Formula & Space group & Case & Method & Result & expt. \\
\hline
orthorhombic O1 Sn1 & Pmn2$_1$ & two-dimensional crystal, 3 layers thick & DFT-LDA & electron affinity 3.5 eV & O1 Sn1 (P4/nmm): electron affinity = 3.8 eV (printed film about 4 nm thick, UPS) \\
tetragonal Cu2 Sb2 Sr1 & P4/nmm & - & GGA-PBE & lattice constant a 4.594 Å; lattice constant c 10.89 Å & a = 4.516, c = 10.901 Å (CaBe2Ge2-type tetragonal, 300 K, powder XRD) \\
tetragonal Al3 S4 & I4$_1$/amd & Pb-on-Al substitution (PbAl) (6-fold site), sublattice concentration 1/12 & GGA-PBEsol & lattice constant a 7.227 Å; lattice constant c 10.02 Å; mean distance from the doped site to its 6 nearest neighbours 2.769 Å; change in volume per atom 4.724 % & - \\
HfPdSi & - & (001) film, about 11 Å thick, with Pb for the outermost Si & r²SCAN & density of states within about 0.2 eV of the Fermi level 0.500 states/eV per atom & - \\